CrB-type YSi (Cmcm); r²SCAN; volume 21.7 Å³ per atom
In₂Ta₂C (P-3m1); r²SCAN; volume 17.3 Å³ per atom
ordered BeTe₀.₂₅Se₀.₇₅ (R3m); vdW-DF-cx; volume 18.5 Å³ per atom
Ni₂Hf₄C (Fd-3m); r²SCAN; volume 15.9 Å³ per atom
Li3Bi5I12 (R3); r²SCAN; volume 42.0 Å³ per atom
Ruddlesden-Popper Ti₂Ca₃O₇; r²SCAN; volume 11.9 Å³ per atom
Al₂Pd₅Y (I4/mmm); r²SCAN; volume 15.7 Å³ per atom
olivine-type ScLiSiO₄; r²SCAN; volume 10.7 Å³ per atom; vs measured: volume = 10.70 Å³/atom (diffraction)
La₂NaH₂S₂ (R-3m); r²SCAN; volume 21.1 Å³ per atom
TlHf2ZrS6 (C2/m); r²SCAN; volume 26.9 Å³ per atom
AgGeSb₂Te₅ (P3m1); r2SCAN+rVV10; volume 29.3 Å³ per atom
Ba2Pt (R-3m); GGA-PBE; volume 45.8 Å³ per atom